{"compound": "ScNbCS", "space_group": "R3m, no. 160", "system": "uniaxially strained by -0.8% along [0001]", "method": "r2SCAN meta-GGA", "mean atomic volume [Å^3/atom]": 14.3}
{"compound": "cubic SrTiO3", "space_group": "Pm-3m", "system": "started as Pm-3m", "method": "MACE-MPA-0 (machine-learned potential)", "mean atomic volume [Å^3/atom]": 12.3, "measured": "volume = 11.85 Å³/atom (diffraction)"}
{"compound": "RuCoNiSi6", "space_group": "P3m1, no. 156", "system": "uniaxially strained by -0.75% along [0001]", "method": "DFT (PBE)", "mean atomic volume [Å^3/atom]": 13.7}
{"compound": "TiPdSi", "space_group": "F222, no. 22", "method": "DFT (PBE)", "mean atomic volume [Å^3/atom]": 15.3}
{"compound": "InTe", "space_group": "Pm-3m, no. 221", "method": "MACE-MPA-0 (machine-learned potential)", "mean atomic volume [Å^3/atom]": 28.6, "measured": "InTe (Fm-3m): volume = 29.22 Å³/atom (diffraction)"}
{"compound": "CuIn2SnO6", "space_group": "P-6m2", "system": "+1% biaxial strain in the (0001) plane", "method": "r2SCAN meta-GGA", "mean atomic volume [Å^3/atom]": 12.7}
{"compound": "bcc Fe", "space_group": "Im-3m", "system": "+3% biaxial strain in the (001) plane", "method": "DFT-LDA", "mean atomic volume [Å^3/atom]": 10.7, "measured": "unstrained Fe (Im-3m): volume = 11.73 Å³/atom (diffraction)"}
{"compound": "NaVS2", "space_group": "R3m", "method": "MACE-MPA-0 (machine-learned potential)", "mean atomic volume [Å^3/atom]": 18.2, "measured": "volume = 16.98 Å³/atom (diffraction)"}
{"compound": "Ge5Si3", "space_group": "Cm", "system": "+2% biaxial strain in the (001) plane", "method": "DFT-LDA", "mean atomic volume [Å^3/atom]": 22.0}
{"compound": "TaNb2P3", "space_group": "Cm, no. 8", "system": "uniaxially strained by -4.5% along [010]", "method": "DFT (PBEsol)", "mean atomic volume [Å^3/atom]": 15.3}
{"compound": "Sr2ZrTiO6", "space_group": "Fm-3m", "system": "+1% biaxial strain in the (111) plane", "method": "PET-OMat-S+D3(BJ) (machine-learned potential)", "mean atomic volume [Å^3/atom]": 13.3}
{"compound": "SnSi2O6", "space_group": "C2, no. 5", "method": "rigid-ion Morse (force field)", "mean atomic volume [Å^3/atom]": 14.8}
{"compound": "face-centered cubic Hg", "method": "DFT (PBE)", "remark": "doubtful", "mean atomic volume [Å^3/atom]": 31.1, "measured": "Hg (P21/c): volume = 45.13 Å³/atom (diffraction)"}
{"compound": "AlGaP2", "space_group": "P-4m2, no. 115", "method": "TPSS", "mean atomic volume [Å^3/atom]": 20.6}
{"compound": "LaScSi2O7", "space_group": "C2, no. 5", "system": "pressurized to 4 GPa", "method": "DFT (PBE)", "mean atomic volume [Å^3/atom]": 12.7}
{"compound": "SnSi2CGe2", "space_group": "P3m1", "method": "WC", "mean atomic volume [Å^3/atom]": 19.8}
{"compound": "Zn4S3Se", "space_group": "P3m1, no. 156", "method": "DFT (PBEsol)", "mean atomic volume [Å^3/atom]": 20.0}
{"compound": "ReO3-type AlF3", "system": "uniaxially strained by +1.5% along [001]", "method": "PET-OMat-S (machine-learned potential)", "mean atomic volume [Å^3/atom]": 12.2, "measured": "unstrained AlF3 (R-3c): volume = 10.92 Å³/atom (diffraction)"}
{"compound": "GdCuO2", "space_group": "Ibam, no. 72", "method": "PBE+U", "mean atomic volume [Å^3/atom]": 14.1}
{"compound": "VSi3C4", "space_group": "P3m1", "method": "DFT (PBEsol)", "mean atomic volume [Å^3/atom]": 10.6}
{"compound": "InGa3N2As2", "space_group": "Pm", "system": "at 4 GPa", "method": "SevenNet-l3i5 (machine-learned potential)", "mean atomic volume [Å^3/atom]": 17.5}
{"compound": "Al4AsP3", "space_group": "P-43m, no. 215", "method": "DFT (PBE)", "mean atomic volume [Å^3/atom]": 21.5}
{"compound": "NaS", "space_group": "P63/mmc", "method": "DFT (PBE)", "mean atomic volume [Å^3/atom]": 28.1, "measured": "NaS (R-3m): volume = 26.23 Å³/atom (diffraction)"}
{"compound": "K4BeP2", "space_group": "R-3m, no. 166", "method": "DFT (PBEsol)", "mean atomic volume [Å^3/atom]": 31.3, "measured": "volume = 32.36 Å³/atom (diffraction)"}
{"compound": "GeSiCSn", "space_group": "P3m1, no. 156", "method": "rev-vdW-DF2", "mean atomic volume [Å^3/atom]": 17.4}
{"compound": "GdCrGe3", "space_group": "P6_3/mmc, no. 194", "method": "PET-OMat-S (machine-learned potential)", "mean atomic volume [Å^3/atom]": 18.5}
{"compound": "wurtzite MgTe", "space_group": "P6_3mc, no. 186", "system": "(0001) in-plane biaxial strain of +2%", "method": "DFT (PBE)", "mean atomic volume [Å^3/atom]": 35.3, "measured": "unstrained MgTe (P63mc): volume = 32.42 Å³/atom (diffraction)"}
{"compound": "In2Ga3P5", "space_group": "R3m, no. 160", "system": "(0001) in-plane biaxial strain of -0.75%", "method": "GFN1-xTB (tight binding)", "mean atomic volume [Å^3/atom]": 23.5}
{"compound": "orthorhombic perovskite BaTiO3", "system": "(001) in-plane biaxial strain of -0.8%", "method": "DFT (PBEsol)", "mean atomic volume [Å^3/atom]": 12.5, "measured": "unstrained BaTiO3 (Amm2): volume = 12.87 Å³/atom (diffraction)"}
{"compound": "ScNbC2", "space_group": "R-3m", "method": "DFT (PBEsol)", "mean atomic volume [Å^3/atom]": 11.5}
{"compound": "BeSc2P2S", "space_group": "P-6m2, no. 187", "system": "pressurized to 1.5 GPa", "method": "PET-MAD-S 1.6+D3(BJ) (machine-learned potential)", "mean atomic volume [Å^3/atom]": 20.5}
{"compound": "ErNi6Sn6", "space_group": "P6/mmm, no. 191", "method": "DFT (PBE)", "mean atomic volume [Å^3/atom]": 16.9}